DFT results

According to MACE-MPA-0 (machine-learned potential), a sheet of ZrSnSe4 has an in-plane ⟨Y_2D⟩ of 48.43 N/m.
At the PBEsol level, orthorhombic LaTiO3 (space group Pnma) (+1.5% biaxial strain in the (001) plane) shows a volume of 12 A^3/atom. In experiments on unstrained LaTiO3 (Pnma), the volume is 12.52 Å³/atom (diffraction).
According to PET-MAD-S 1.6 (machine-learned potential), Hg4SSe3 (space group Cm) has a Voigt–Reuss–Hill shear modulus of 13.55 GPa, a VRH-averaged elastic modulus E of 37.14 GPa, a VRH Poisson's ratio of 0.371, an aggregate compressional wave velocity V_P of 2.928 km s⁻¹, a transverse acoustic velocity v_T in polycrystalline form of 1.327 km s⁻¹ and a Θ_D (elastic) of 145.1 K.
According to RPBE, Re3MoO12 (space group P4/mmm, no. 123) (remark: doubtful: it includes the strain energy of another functional's geometry) has a formation energy per atom of -1.6 eV per atom.
At the PBE level, Ba2HfTe4 (space group I4/mmm, no. 139) shows a volume of 39 A^3/atom.
At the PBE level, Co4NiSi10 (space group C2/m, no. 12) (-1.6% uniaxial deformation along [001]) shows a density of states N(E) averaged over approximately E_F ± 0.4 eV of 0.288 states/eV per atom, a ΔE vs. the undeformed cell of 1.441 meV atom⁻¹ and a uniaxial stress σ (positive in tension) of -2.336 GPa.
At the SevenNet-l3i5 (machine-learned potential) level, ordered Ba0.5Sr0.5NbO3 (space group P4/mmm, no. 123) (remark: without LO-TO splitting) shows a highest-frequency Γ mode without LO–TO splitting of 554 1/cm.
At the PBE level, Ta3SbO10 (space group P4mm, no. 99) shows a volume of 19 A^3/atom.